First-principles data

* Sc2CuZn3 (space group R-3m): PET-OMat-S (machine-learned potential) mean atomic volume 16.6 Å3/atom
* orthorhombic ZnAu₂Pt (space group Cmm2): DFT-PBEsol mean atomic volume 15.5 Å3/atom
* monoclinic SnZn₂Mg₂GeO₈ (space group C2/m): hybrid DFT (HSE06) mean atomic volume 10.9 Å3/atom
* hexagonal Al₃Au₂Sr (space group P6/mmm): PET-OMAD-S (machine-learned potential) mean atomic volume 19.4 Å3/atom
* Ge7Si3C4 (space group R3m): DFT-PBEsol mean atomic volume 15.5 Å3/atom
* tetragonal PbMg₂SiSb₄ (space group I4̄), (001) plane strained biaxially by -1.6%: hybrid DFT (HSE06) mean atomic volume 32.6 Å3/atom
* Zr4AsP (space group Imma): DFT (r2SCAN) mean atomic volume 19.2 Å3/atom
* tetragonal InNb₂Hf₂ (space group I4/mmm): BEEF-vdW mean atomic volume 20.5 Å3/atom
* orthorhombic ZrHfN (space group Cmmm): DFT-PBEsol mean atomic volume 15.4 Å3/atom
* orthorhombic Pd₅Mg (space group Cmmm), at p = 3 GPa: DFT (LDA) mean atomic volume 14.1 Å3/atom
* orthorhombic InNa₄I₅ (space group Immm): r²SCAN+D4 mean atomic volume 35.2 Å3/atom
* tetragonal Be₃Zn₂Te₅ (space group I4̄m2): DFT (r2SCAN) mean atomic volume 24.9 Å3/atom
* GaPSe4 (space group P-42c), at 1.5 GPa: PET-OMat-S+D3(BJ) (machine-learned potential) mean atomic volume 25.3 Å3/atom
* tetragonal ZrSc₄ (space group I4/m): r²SCAN+D3(BJ)+SOC mean atomic volume 23.8 Å3/atom
* hexagonal Pt₅W (space group P6̄2m), under uniaxial strain of +2% in the [11̄00] direction: DFT (r2SCAN) mean atomic volume 15.4 Å3/atom
* NiAs-type SnIr: DFT-PBEsol mean atomic volume 19.2 Å3/atom; vs observed: volume = 19.05 Å³/atom (diffraction)
* orthorhombic ZnCdMg₂Se₄ (space group Amm2): AM05 mean atomic volume 26.0 Å3/atom
* orthorhombic RuTe₅ (space group Cmmm), at p = 1.5 GPa: DFT (LDA) mean atomic volume 27.0 Å3/atom
* orthorhombic AlGaPSb (space group Pmm2): TM mean atomic volume 24.0 Å3/atom
* rhombohedral Ge₃Si (space group R3m), (0001) plane strained biaxially by +1%: rMS-RPBEl mean atomic volume 22.8 Å3/atom
* monoclinic tantalum pentoxide (space group C2/m), (100) plane strained biaxially by +2%: r²SCAN+D3(BJ)-ATM+SOC mean atomic volume 17.4 Å3/atom; vs observed: unstrained Ta2O5 (Pmmm): volume = 12.73 Å³/atom (diffraction)
* rhombohedral Al₂Ga₃N₃P₂ (space group R3m): DFT-PBEsol mean atomic volume 14.3 Å3/atom
* tetragonal ScCuSe₂ (space group I4̄2d): DFT-PBEsol mean atomic volume 23.5 Å3/atom
* MgZnSn2Se3Te (space group Cm): DFT (LDA) mean atomic volume 25.5 Å3/atom
* trigonal SnHf₂Pb₃O₉ (space group P3m1): DFT (r2SCAN) mean atomic volume 14.2 Å3/atom
* orthorhombic MgHN (space group Ama2): DFT-PBEsol mean atomic volume 9.5 Å3/atom; vs observed: MgHN (P6/m): volume = 11.87 Å³/atom (300 K, diffraction)
* triclinic ZnMgSeS (space group P1): DFT (r2SCAN) mean atomic volume 22.2 Å3/atom
* trigonal GaSiO₃ (space group P3̄1m): DFT (r2SCAN) mean atomic volume 11.5 Å3/atom
* cubic ZnNiPtHf (space group F4̄3m): DFT (LDA) mean atomic volume 14.5 Å3/atom
* tetragonal Al₂FeMn (space group P4/mmm): DFT (r2SCAN) (remark: doubtful: it relaxed to a cell whose proportions differ from the given one's by over 8%) mean atomic volume 13.3 Å3/atom
* hexagonal LaSc₂Si₆ (space group P6/mmm): PET-OMat-S (machine-learned potential) mean atomic volume 18.7 Å3/atom
* LiNbO3-type zinc metastannate (space group R3c), (112̄0) plane strained biaxially by +2%: DFT (r2SCAN) mean atomic volume 11.5 Å3/atom